DFT results

vacancy-ordered double perovskite dicesium tin hexaiodide by LAK => unit-cell parameter a 11.860 Å [experiment: a = 11.67 Å]
spinel-type dipotassium tetracyanozincate by HSEsol => computed Eg (direct) 7.90 eV
orthorhombic molybdenum hemicarbide by r²SCAN => ΔHf -0.13 eV per atom [experiment: formation enthalpy -52.3 kJ/mol (orthorhombic, 298 K)]
HfRh3 (Pm-3m) by r2SCAN+D4 => longitudinal sound speed 5.55 km/s, transverse sound velocity 3.08 km/s, Debye temperature θD 413 K [experiment: Debye temperature 400 K (calorimetric, annealed 3 h at 1700 C)]
cubic elpasolite MnKCs2F6 by r2SCAN+rVV10 => atomic volume 18.0 Å^3/atom
half-Heusler SnPdHf by rev-vdW-DF2 => unit-cell parameter a 6.320 Å [experiment: a = 6.299 Å (diffraction)]
CrBr3 (R-3) by MS2 => unit-cell parameter a 6.382 Å, c-axis length 19.718 Å [experiment: a = 6.26, c = 18.2 Å (hexagonal cell)]
1T-stannic selenide (P-3m1, No. 164) by r2SCANh => computed Eg (direct) 1.96 eV [experiment: smallest direct gap 1.97 eV (CdI2 type, single crystal, 77 K, allowed direct transitions, optical absorption edge)]
half-Heusler BiPdEr by vdW-DF3-opt2 => ΔHf -0.94 eV per atom
cubic GdB6 (gadolinium hexaboride) (Pm-3m, No. 221) by HSE06+D3 => computed band gap 0.00 eV
Na2O2 (P-62m) by vdW-DF2 => unit-cell parameter a 6.266 Å, c-axis length 4.533 Å [experiment: a = 6.22, c = 4.47 Å]
NaInO2 (R-3m) by r²SCAN => unit-cell parameter a 3.244 Å, c-axis length 16.353 Å [experiment: a = 3.235 Å (rhombohedral delafossite, hexagonal setting)]
scheelite lutetium lithium fluoride by rVV10 => computed band gap 6.94 eV [experiment: band gap 10.4 eV (scheelite, single crystal)]
orthorhombic BaNaP3O9 (P212121, No. 19) by PBE => unit-cell parameter a 5.896 Å, lattice constant b 11.268 Å, c-axis length 12.481 Å [experiment: a = 5.785, b = 11.055, c = 12.278 Å (diffraction, on the paper's own axes)]
rhombohedral B6P (boron subphosphide) (R-3m, No. 166) by AM05 => atomic volume 8.7 Å^3/atom
BaNd2Ti3O10 (P21/m) by revPBE (remark: of the electrons alone, at long wavelengths) => optical index n 2.30, birefringence magnitude 0.127
monoclinic Cu2SnS3 (dicopper tin trisulfide) (Cc, No. 9), at the r2SCAN geometry by mBJ => computed Eg (direct) 0.10 eV
orthorhombic cesium copper iodide (CsCu2I3) (Cmcm, No. 63) by r2SCAN, corrected for spin-orbit coupling => ΔHf -0.73 eV per atom
cubic titanium(IV) carbide by r2SCAN+rVV10 => isotropic shear modulus 196 GPa, isotropic modulus of elasticity E 472 GPa, isotropic Poisson's ratio 0.206, elastic stiffness constant C11 543 GPa, elastic stiffness constant C12 130 GPa, elastic stiffness constant C13 130 GPa [experiment: shear modulus 182 GPa (cubic, polycrystal, 293 K, isotropic average from single-crystal data), Young's modulus 451 GPa (fcc), Poisson's ratio 0.19, C11 500 GPa (NaCl structure), C12 113 GPa]
fluorite europous fluoride by revPBE+D3 (remark: without LO-TO splitting) => highest phonon wavenumber at q = 0 (without LO–TO splitting) 271 cm⁻¹
KCN (Pmmn) by B3LYP => computed band gap 7.38 eV
Heusler GaMnRu2 by HSE06+D3 => unit-cell parameter a 5.908 Å [experiment: a = 5.992 Å (L21, 298 K)]
orthorhombic GeS (Pnma) by PBE0 (remark: of the electrons alone, at long wavelengths) => optical index n 2.97, birefringence magnitude 0.179 [experiment: refractive index 3.267 (at 589 nm)]
monoclinic AlI3 (aluminium triiodide) (P21/c, No. 14) by revPBE (remark: it relaxed far from the starting structure) => atomic volume 87.5 Å^3/atom [experiment: volume 41.17 Å³/atom (diffraction)]